When Li1 Na5 O6 (P6̄2m, no. 189) is calculated with DFT (r2SCAN), the elastic bulk modulus is 53 GPa, the shear modulus μ is 28 GPa and the Young's modulus (Y) is 71 GPa.
We ran r²SCAN+rVV10 on CrVO5 (Pmn21) and found that its bulk modulus B0 is 66 GPa.
When Ca5 Mn2 Na4 Te9 (I4/mmm, no. 139) is calculated with DFT (r2SCAN), the maximum on-site magnetic moment is 4.18 μB, the saturation magnetization is 0.00 T and the magnetic energy difference ΔE = E_other − EFM (lowest-energy other order) is -208 meV per magnetic atom.
When lithium metaborate (LiBO₂) (P2₁/c, no. 14) is calculated with DFT (r2SCAN), the volume is 9.3 Å3/atom. Measurements on it find a volume of 9.26 Å³/atom (diffraction).
When Ce1 Ga1 (Cmcm, no. 63) is calculated with DFT-PBE, the formation energy is -0.47 eV per atom.
We ran HSEsol on Au1 Cs2 S4 Ta1 (Fddd, no. 70) and found that its calculated minimum direct band gap is 3.35 eV, its calculated E_gap with SO coupling is 3.07 eV, its calculated density is 5.06 g/cm³ and its energy above the convex hull of competing phases is -4 meV/atom.
We ran DFT (r2SCAN) on Cu1 Li5 O4 (P2/c, no. 13) (non-spin-polarized) and found that its calculated minimum direct band gap is 1.36 eV.
We ran DFT (r2SCAN) on G-phase Ta₆Ni₁₆Si₇ and found that its formation energy is -0.63 eV per atom.
We ran DFT (r2SCAN) on SrEuFe4P4 (P4/mmm) and found that its formation energy is -0.81 eV per atom.
We ran DFT (r2SCAN) on orthorhombic CaMoO₃ and found that its maximum on-site magnetic moment is 0.86 μB, its saturation magnetization is 0.00 T, its unsigned degree of spin polarisation at EF is 0.0 % and its magnetic energy difference ΔE = E_other − EFM (lowest-energy other order) is -90 meV per magnetic atom.
When Cd1 Na1 Sb1 (Pnma, no. 62) is calculated with hybrid DFT (HSE06), the calculated minimum direct band gap is 0.63 eV.
When Cl1 Cr1 F2 (I4₁/amd, no. 141) is calculated with r²SCAN+U, the volume is 18.9 Å3/atom.
When TmIrGe2 (Immm) is calculated with DFT (r2SCAN), the calculated density is 11.35 g/cm³, the energy above the convex hull of competing phases is -15 meV/atom and the Fermi-level density of states is 0.31 per eV per atom.
We ran hybrid DFT (HSE06) on YP (F-43m) and found that its volume is 31.0 Å3/atom. In the lab, YP (Fm-3m) shows a volume of 22.69 Å³/atom (diffraction).
When Au7 Mg1 Sb1 (Amm2, no. 38) is calculated with r²SCAN+rVV10, the volume is 18.8 Å3/atom.
When Na2W4O13 (I-4m2) is calculated with r²SCAN+rVV10, the calculated minimum direct band gap is 1.65 eV.
We ran DFT (r2SCAN) on BaCuBSe3 (P21/c) and found that its calculated density is 4.83 g/cm³, its energy above the convex hull of competing phases is 81 meV/atom and its cohesive energy is 4.17 eV per atom.
We ran DFT-PBE on B6 Cr2 Ho1 (Immm, no. 71) and found that its formation energy is -0.58 eV per atom.
When perovskite neodymium manganite is calculated with r²SCAN+U+rVV10, the formation energy is -2.99 eV per atom.
We ran r²SCAN+rVV10 on B1 Ba2 Sb1 Se5 (C2, no. 5) and found that its formation energy is -1.23 eV per atom.
We ran r²SCAN+rVV10 on Cu1 H1 O5 Se1 Tl1 (P2₁/m, no. 11) and found that its volume is 13.2 Å3/atom. Measurements on it find a volume of 13.69 Å³/atom (diffraction).
We ran DFT (r2SCAN) on Ru1 Sn1 Ta1 (F4̄3m, no. 216) and found that its formation energy is -0.14 eV per atom.
When Br6 Re1 V1 (P6̄2m, no. 189) is calculated with r²SCAN+U+rVV10, the volume is 28.0 Å3/atom.
When ditellurium chloride (Te₂Cl) (P1̄, no. 2) (non-spin-polarized) is calculated with r²SCAN+D4, the calculated density is 4.74 g/cm³. In experiments on Te2Cl (Pnma), the density is 5.08 g/cm³ (single crystal, X-ray density, X-ray diffraction).